{"compound": "Si₂N₂O", "space_group": "Cmc2₁", "system": "+1% isotropic strain within the (001) plane", "method": "PBE+D3(BJ)", "strain energy [meV atom⁻¹]": 1.875, "average in-plane stress (tensile positive) [GPa]": 2.525}
{"compound": "ordered GaP₀.₂₅As₀.₇₅", "space_group": "Amm2", "system": "under biaxial strain of +3% in the (001) plane, other dimensions fixed", "method": "PET-OMat-S (machine-learned potential)", "strain energy [meV atom⁻¹]": 17.41, "average in-plane stress (tensile positive) [GPa]": 3.760}
{"compound": "Pd₄Cu₅Sn₃", "space_group": "P3m1", "method": "DFT-PBEsol", "enthalpy of formation [eV per atom]": -0.27}
{"compound": "ZrSiO₄", "space_group": "P6̄m2", "experiment": "ZrSiO4 (I41/amd): volume 10.88 Å³/atom (diffraction)", "method": "WC", "atomic volume [Å³/atom]": 23.3}
{"compound": "Li₂InAlSe₄", "space_group": "I4̄", "method": "PBE0@PBE", "calculated lowest direct bandgap [eV]": 3.821}
{"compound": "Ge₂SiN₄", "space_group": "Pm", "system": "+1% axial strain in the [010] direction", "method": "DFT (LDA)", "strain energy [meV atom⁻¹]": 1.438, "σ (uniaxial, tension positive) [GPa]": 4.108}
{"compound": "HfZrSnS₆", "space_group": "P3m1", "system": "P = 4 GPa", "method": "MACE-MPA-0 (machine-learned potential)", "remark": "doubtful: it relaxed to a cell whose proportions differ from the given one's by over 8%", "atomic volume [Å³/atom]": 20.3}
{"compound": "paraelectric hexagonal YGaO₃", "method": "DFT-r2SCAN", "enthalpy of formation [eV per atom]": -3.02}
{"compound": "La2AlRuO6", "space_group": "P4/mmm", "system": "at 1.5 GPa", "method": "DFT (LDA)", "atomic volume [Å³/atom]": 11.1}
{"compound": "CuGa2SnN4", "space_group": "P-6m2", "method": "PET-MAD-S 1.6 (machine-learned potential)", "enthalpy of formation [eV per atom]": 0.07}
{"compound": "CsCl-type LiAg", "system": "-1% axial strain in the [110] direction", "method": "DFT-PBE", "electronic DOS in a window of about ±0.2 eV centered on the Fermi energy [states/eV per atom]": 0.294}
{"compound": "ordered InSe₀.₇₅S₀.₂₅", "space_group": "P6̄m2", "method": "rev-vdW-DF2", "atomic volume [Å³/atom]": 29.2}
{"compound": "ordered Ga₀.₅Al₀.₅As", "space_group": "P3m1", "system": "P = 2 GPa", "method": "PBE0@PBE", "calculated band gap [eV]": 2.41}
{"compound": "SnWO₅", "space_group": "Pmma", "system": "-2.4% isotropic strain within the (001) plane", "method": "rev-vdW-DF2", "maximum distance from O to its first-shell neighbors [Å]": 2.195, "strain perpendicular to the (001) plane [%]": 5.641}
{"compound": "Co₂Ag₂In₃Al₃", "space_group": "Pm", "system": "under biaxial strain of -4.5% in the (001) plane, other dimensions fixed", "method": "PET-OMat-S (machine-learned potential)", "strain energy [meV atom⁻¹]": 54.18, "average in-plane stress (tensile positive) [GPa]": -11.80}
{"compound": "InGaSeTe", "space_group": "R3m", "method": "PBE+D3(BJ)", "electron effective mass m* [m_e]": 0.07}
{"compound": "skutterudite CoSb₃", "system": "+1% axial strain in the [111] direction", "experiment": "unstrained CoSb3 (skutterudite, Im-3): a = 9.037 Å, density 7.64 g/cm³", "method": "DFT-r2SCAN", "lattice parameter along the a axis [Å]": 9.067, "crystal density [g/cc]": 7.560, "mean distance to the closest neighbouring atom [Å]": 2.525, "smallest first-neighbour distance of antimony [Å]": 2.524, "maximum distance from Sb to its first-shell neighbors [Å]": 2.537, "average strain perpendicular to the loading direction [%]": -0.236}
{"compound": "LaRh₂As₂", "space_group": "P4/nmm", "system": "under biaxial strain of +1.5% in the (001) plane, other dimensions fixed", "method": "PW91", "electronic DOS in a window of about ±0.2 eV centered on the Fermi energy [states/eV per atom]": 0.752}
{"compound": "In₂GaP₃", "space_group": "P3m1", "method": "MACE-MPA-0 (machine-learned potential)", "K0 [GPa]": 69}
{"compound": "Sn3Ge3Si4", "space_group": "Imm2", "method": "SevenNet-0 (machine-learned potential)", "VRH shear modulus G [GPa]": 18.59, "Young's modulus E in the Hill approximation [GPa]": 50.32, "ν (Hill average)": 0.353, "calculated Vickers hardness (empirical relation) [GPa]": 2.807, "isotropic aggregate VP [km/s]": 4.268, "transverse wave speed cT in a polycrystalline solid [km/s]": 2.031}
{"compound": "Zn₆SeSTe₄", "space_group": "P3", "method": "DFT-r2SCAN", "electron effective mass m* [m_e]": 0.15}
{"compound": "TiVGe₂", "space_group": "Cmmm", "system": "using the TiNbGe₂ cell parameters", "method": "SCAN", "electronic DOS in a window of about ±0.2 eV centered on the Fermi energy [states/eV per atom]": 0.673, "mean Fermi velocity ⟨vF⟩ [10⁵ m/s]": 3.285}
{"compound": "CoAgAl", "space_group": "P3m1", "method": "DFT-PBEsol", "atomic volume [Å³/atom]": 13.9}
{"compound": "Ge₂Si₅C₅", "space_group": "P3m1", "method": "MACE-MPA-0 (machine-learned potential)", "remark": "doubtful: it includes the strain energy of another functional's geometry", "enthalpy of formation [eV per atom]": 0.83}